DFT results

Co5PtAl6 (Cmmm); DFT-LDA (remark: doubtful: it includes the strain energy of another functional's geometry); formation energy per atom: -0.69 eV atom⁻¹
Cu2C3S3 (P-1), at 12 GPa; GGA-PBEsol; average DOS within approximately ±0.4 eV of the Fermi level: 0.284 states/eV per atom
Sc4Se3Te3 (R-3m), -0.75% biaxial strain in the (0001) plane; HSE06+D3; calculated band gap: 0.98 eV
B2 NiMn (Pm-3m), +0.5% biaxial strain in the (001) plane; MACE-MPA-0 (machine-learned potential); energy difference ΔE with respect to the unstrained lattice: 0.264 meV atom⁻¹; average in-plane stress (tensile positive): 0.685 GPa
ScLaSe3 (P2_1/m); DFT-LDA; formation energy per atom: -1.83 eV atom⁻¹
Cu3Al (Pmmn); OFR2 (remark: doubtful: it includes the strain energy of another functional's geometry); formation energy per atom: -0.20 eV atom⁻¹ [measured: Cu3Al (phase not stated): formation enthalpy -16.8 kcal/mol (298 K)]
Li2GeBr4 (I4/mmm); MS0; V/N: 29.1 Å^3/atom
Ti3Sn (Cmcm), at 4 GPa; HSE06 hybrid DFT; calculated band gap: 0.00 eV
CuCNS (P6_3mc), -3% uniaxial strain along [11-20]; GGA-PBEsol; calculated min. direct gap: 2.299 eV [measured: CuCNS (rhombohedral beta-CuCNS, R3m): smallest direct gap 3.84 eV (film, UV-vis absorption)]
LaCrRh6 (P4/mmm); MACE-MPA-0 (machine-learned potential); V/N: 15.7 Å^3/atom
Ca2Si3O8 (C2/m), on the lattice of Ca2Ge3O8; DD-RSH-CAM; calculated band gap: 7.43 eV
YTaN2O (P21/c); HSEsol; calculated min. direct gap: 2.919 eV [measured: YTaN2O (alloy, Pnma): band gap 2.1 eV (diffuse reflectance)]